Computed values

N5Sb3V [Cm] by MACE-MPA-0 (machine-learned potential) → shear modulus (Hill average) 15.28 GPa, Young's modulus (Hill average) 42.34 GPa, Poisson's ratio (Hill average) 0.385, longitudinal speed of sound in a polycrystal 3.842 km/s, transverse speed of sound in a polycrystal 1.660 km/s, elastic Debye temperature 220.8 K
Ag2Al2S3Se [C2/m], cell parameters taken from In2Al2SeS3 by DFT (PBEsol) → calculated band gap 1.96 eV
CsMg4SbAs2 [P4/mmm] by DFT (PBEsol) → elastic Debye temperature 227.1 K
Ge3NiPd3Ti2 [Amm2], -1.5% biaxial strain parallel to (001) by DFT (PBEsol) → volume 14.6 Å³ per atom
AlCFeSc2 [P4/mmm], P = 6 GPa by hybrid DFT (HSE06) → calculated band gap 0.00 eV
double perovskite CrNbO6Sr2, opposite spins on successive (111) layers by DFT (r2SCAN) → calculated band gap 2.23 eV [lab value: CrNbO6Sr2 (Fm-3m): band gap 2.36 eV (diffuse reflectance)]
Sc4RuCu2Zn [R-3m] by MACE-MPA-0 (machine-learned potential) → volume 17.4 Å³ per atom
CeHgNi [P-62m] by SG4 → density of states within about 0.2 eV of the Fermi level 1.645 states/eV per atom
CoCuO4 [Cmmm] by MACE-MPA-0 (machine-learned potential) (remark: doubtful: the cell is unstable against strain in DFT) → shear modulus (Hill average) 31.38 GPa, Young's modulus (Hill average) 88.13 GPa, Poisson's ratio (Hill average) 0.404, longitudinal speed of sound in a polycrystal 6.001 km/s, transverse speed of sound in a polycrystal 2.405 km/s, elastic Debye temperature 382.7 K
scheelite-type CaO4W by HSE06+BSE → binding energy of the lowest direct exciton 1.419 eV, energy of the lowest bright exciton 4.481 eV, reflectance at 589 nm 11.96 %, refractive index at 589 nm 2.058 [lab value: refractive index 1.918 (scheelite, at 589 nm)]
C12H4F4Cl2Se2 [P-1] by r2SCAN+D3(BJ)-ATM → energy of formation -0.32 eV per atom
LaTi7O12 [Im-3] by DFT (PBEsol) → density of states within about 0.4 eV of the Fermi level 0.797 states/eV per atom, spin polarisation near the Fermi level 51.06 %, largest spin moment on one atom 1.045 μB
HgSeTeZn [Pmm2] by DFT (r2SCAN) → volume 28.9 Å³ per atom
B2Ir3Pu [P6/mmm] by hybrid DFT (HSE06) → density of states within about 0.2 eV of the Fermi level 0.238 states/eV per atom, spin polarisation near the Fermi level 39.14 %, largest spin moment on one atom 4.989 μB
I [I4/mmm] by DFT-LDA → density of states within about 0.2 eV of the Fermi level 0.440 states/eV per atom
LiZrPdAl [P-43m] by mBEEF → energy of formation -0.62 eV per atom